* Na6ZnSb2 in #12: PET-MAD-S 1.6 (machine-learned potential) volume 27.6 Å3/atom
* HfSnS4 in P-3m1, -1.2% biaxial strain in the (0001) plane: DFT (LDA) volume 20.8 Å3/atom
* zinc-blende SnC in #216: DFT-PBE volume 16.6 Å3/atom
* YTaO4 in P-4m2: SevenNet-l3i5 (machine-learned potential) volume 11.6 Å3/atom; vs measured: YTaO4 (P2/c): volume = 12.22 Å³/atom (diffraction)
* Ca2ZrSnO6 in I4/m: SevenNet-0 (machine-learned potential) volume 13.3 Å3/atom
* Pb2ZrSnO6 in #87, at 16 gigapascals: SevenNet-0 (machine-learned potential) volume 13.0 Å3/atom
* Ti2TaRu3 in Cmmm: DFT-PBEsol volume 14.6 Å3/atom
* Be3ZnO3Se in #6, uniaxially strained by +1.5% along [100]: DFT-PBE volume 11.4 Å3/atom
* Sr2Cu3InO7 in #47, at 4 gigapascals: PET-MAD-S 1.6 (machine-learned potential) volume 11.8 Å3/atom
* WTeO6 in #123: DFT-PBEsol volume 13.6 Å3/atom
* ScCuSTe in #25, uniaxially strained by -2% along [001]: PET-OMat-S (machine-learned potential) volume 21.9 Å3/atom
* WSTe in #160: r2SCAN+rVV10 volume 21.3 Å3/atom